crystal	symmetry	case	theory	remark	result	experiment
LaSiNbO6	P-31c	-	hybrid DFT (HSE06)	-	calculated smallest direct gap 4.801 eV; hole mass (harmonic mean over directions) 1.113 m_e; shear modulus (Hill average) 67.07 GPa; Young's modulus (Hill average) 177.6 GPa; elastic constant C11 320.8 GPa; elastic constant C12 152.2 GPa	-
triclinic ReTe2Cl12	P-1, triclinic	-	r²SCAN+rVV10	-	net magnetic moment 0.20 μB per atom	-
monoclinic Co5Pd2	C2/m, monoclinic	-	PBEsol+DMFT	-	largest lasting moment of a d shell in the paramagnet 1.256 μB; largest instantaneous moment of a d shell 1.764 μB; mass enhancement of the quasiparticles 3.409	-
tetragonal In7P5As2	I-4m2, tetragonal	(100) biaxial strain, ε = +1.5%	PET-OMAD-S (machine-learned potential)	-	energy relative to the unstrained cell 4.278 meV/atom; mean in-plane stress, positive in tension 1.734 GPa	-
4H-ZnS	P63mc	-	PBE0	-	calculated smallest direct gap 3.932 eV	band gap = 3.85 eV (4H)
rhombohedral Ca4As2ClI	R3m, rhombohedral	ordered, space group R3m, 10% unlike pairs	MACE-MPA-0 (machine-learned potential)	-	highest zone-centre vibration of the computed cell 204.9 cm⁻¹; energy relative to the R-3m order with 40% unlike pairs 250.3 meV/atom	-
cubic Li3SeH	Pm-3m, cubic	(111) biaxial strain, ε = +0.5%	DD-RSH-CAM	-	calculated smallest direct gap 5.553 eV	-
monoclinic RbLiO6	C2/m, monoclinic	-	DFT (r2SCAN)	-	calculated band gap 0.00 eV	-
rhombohedral Mg7S2Se2Te3	R3m, rhombohedral	-	PET-OMat-S+D3(BJ) (machine-learned potential)	-	bulk modulus 44 GPa	-
orthorhombic MnGaAl3	Imma, orthorhombic	(001) biaxial strain, ε = +0.75%	DFT (PBEsol)	-	longest distance from Al to its first shell of neighbours 3.124 Å; strain normal to the (001) plane -0.285 %	-
orthorhombic FeNi	Pmma, orthorhombic	-	DFT (LDA)	-	net magnetic moment 1.33 μB per atom	FeNi (alloy, Fm-3m): saturation moment per atom = 1.64 μB (magnetic induction)
triclinic SrAg2GeS2Se2	P1, triclinic	-	hybrid DFT (HSE06)	-	volume 24.5 Å³ per atom	-
tetragonal RbSbV2O6	I-42m, tetragonal	at p = 3 GPa	DFT (r2SCAN)	-	density of states within about 0.2 eV of the Fermi level 0.342 states/eV per atom; spin polarisation near the Fermi level 100 %; largest spin moment on one atom 1.092 μB	-
hexagonal CaAuAs	P-6m2, hexagonal	-2.4% strain applied along the [1-100] axis	PBEsol+D3(BJ)	-	density of states within about 0.2 eV of the Fermi level 0.304 states/eV per atom; mean Fermi velocity 4.802 10⁵ m/s; energy relative to the unstrained cell 4.586 meV/atom; uniaxial stress, positive in tension -2.940 GPa	-
hexagonal MoP	P63/mmc, hexagonal	(0001) biaxial strain, ε = +1%	DFT (PBEsol)	-	lowest optical phonon at the zone centre (negative if imaginary) 176.1 cm⁻¹	-
monoclinic Mg2SnZnO4	P2/m, monoclinic	-	MACE-MPA-0 (machine-learned potential)	doubtful: the cell is unstable against strain in DFT	bulk modulus 106 GPa	-
tetragonal Lu6Cu2ZnAg3	I4mm, tetragonal	-	DFT (PBEsol)	-	elastic constant C33 114.8 GPa; elastic constant C44 46.03 GPa; Poisson's ratio (Hill average) 0.320; longitudinal speed of sound in a polycrystal 3.485 km/s; transverse speed of sound in a polycrystal 1.794 km/s; elastic Debye temperature 219.2 K	-
monoclinic Cs2SiS3	C2/m, monoclinic	-	DFT (PBEsol)	-	mean electron effective mass 1.50 electron masses	-
monoclinic Y2Al3Si2	C2/m, monoclinic	-	r²SCAN+rVV10	-	volume 18.9 Å³ per atom	volume = 19.11 Å³/atom (293 K, diffraction)
cubic LiZrCoSi	F-43m, cubic	at the lattice parameters of LiZrIrSi	LDA (VWN)	-	hole mass (harmonic mean over directions) 1.311 m_e; largest spin moment on one atom 0.000 μB	-
tetragonal Na2SrSiSe4	I-42m, tetragonal	-	WC	-	volume 26.7 Å³ per atom	-
monoclinic PNO2F6	C2/m, monoclinic	(001) biaxial strain, ε = -2%	rev-vdW-DF2	-	energy relative to the unstrained cell 2.316 meV/atom; mean in-plane stress, positive in tension -0.849 GPa	-
monoclinic Mg2LuWO6	C2/m, monoclinic	-	PET-OMAD-S (machine-learned potential)	-	bulk modulus 130 GPa	-
Cu2Al5	I4/mmm	-2.25% biaxial strain in the (100) plane, other dimensions held	EAM (force field)	-	energy relative to the unstrained cell 13.72 meV/atom; mean in-plane stress, positive in tension -7.062 GPa	-
SrHgS2O8	R-3	-	hybrid DFT (HSE06)	doubtful	hole mass (harmonic mean over directions) 2.397 m_e	-
hexagonal NbS	P-6m2, hexagonal	-	PET-OMat-S (machine-learned potential)	-	volume 15.9 Å³ per atom	volume = 15.55 Å³/atom (diffraction)
rhombohedral AuSbSn	R-3m, rhombohedral	-	AM05	-	density of states within about 0.2 eV of the Fermi level 0.392 states/eV per atom	-
triclinic C5H6N2O5	P-1, triclinic	at p = 3 GPa	r²SCAN+D3(BJ)	-	mean electron effective mass 3.18 electron masses	-
NbPt2Ni	I4/mmm	on the lattice of HfPt2Ni	rev-vdW-DF2	-	density of states within about 0.2 eV of the Fermi level 0.526 states/eV per atom; mean Fermi velocity 4.073 10⁵ m/s; largest spin moment on one atom 0.000 μB	-
orthorhombic FeCoB2	Amm2, orthorhombic	(100) biaxial strain, ε = +2%	DFT (PBEsol)	doubtful: a reported test of magnetic order or of stability may not show what is said of it	net magnetic moment 0.22 μB per atom	-
Ta5Nb2	I4/mmm	-1.5% biaxial strain in the (001) plane	DFT (r2SCAN)	-	energy relative to the unstrained cell 7.001 meV/atom; mean in-plane stress, positive in tension -4.218 GPa	-
Zr2TiSe6	P-31m	-	rev-vdW-DF2	-	calculated band gap 0.00 eV	-